Q: What does PBEsol give for Ga₂NAs in P3m1, #156 (biaxial ε∥ = +0.5%, (112̄0) plane)?
A: The atomic volume is 16.7 Å³ per atom.

Q: What does r2SCAN give for Mg2ZnCdSe4 in Cm?
A: The atomic volume is 26.0 Å³ per atom.

Task: estimate the PBEsol result for Y₂SbSe in C2/m, #12.
Answer: atomic volume 25.8 Å³ per atom

Experimentally, unstrained CuInS2 (I-42d) has a volume of 21.22 Å³/atom (diffraction).
Q: What does HSE06 give for CuAu-ordered CuInS2 in P-4m2 (+3% biaxial strain in the (110) plane)?
A: The atomic volume is 21.9 Å³ per atom.

In the lab, unstrained Mo (Im-3m) shows a volume of 15.57 Å³/atom (diffraction).
Task: estimate the PET-OMAD-S (machine-learned potential) result for Mo in Im-3m (+0.8% biaxial strain in the (110) plane).
Answer: atomic volume 15.4 Å³ per atom

Q: What does PBEsol give for NbRb₂SeBr₄Cl in I4mm, #107?
A: The atomic volume is 30.9 Å³ per atom.

Q: What does r²SCAN+SOC give for Zn₂Y₃Si in P4/mmm, #123?
A: The atomic volume is 22.3 Å³ per atom.

Task: estimate the HISS result for Sn₂Sc₂Y₂N in I4/mmm, #139.
Answer: atomic volume 22.1 Å³ per atom

Task: estimate the HSE12s result for Zr₂B in R3̄m, #166.
Answer: atomic volume 17.0 Å³ per atom

Q: What does GFN1-xTB (tight binding) give for Al₂GaP₂As in P3m1, #156 (-1% strain applied along the [112̄0] axis)?
A: The atomic volume is 21.8 Å³ per atom.

Task: estimate the r2SCAN result for K₂RbI₃ in P3̄m1, #164.
Answer: atomic volume 46.6 Å³ per atom

Task: estimate the MS0 result for Al₂In₂P₃As in R3m, #160.
Answer: atomic volume 23.7 Å³ per atom

Q: What does r2SCAN give for AgScO₂ in P6₃/mmc, #194 (at 16 GPa)?
A: The atomic volume is 12.6 Å³ per atom.

Task: estimate the GFN1-xTB (tight binding) result for Al₄GaAs₄Sb in Imm2, #44.
Answer: atomic volume 22.9 Å³ per atom

Q: What does WC give for Mg3HgTe4 in P-43m (at 4 GPa)?
A: The atomic volume is 31.0 Å³ per atom.

Task: estimate the r²SCAN+D3(BJ) result for Au₂NaKSe₂ in Amm2, #38.
Answer: atomic volume 26.4 Å³ per atom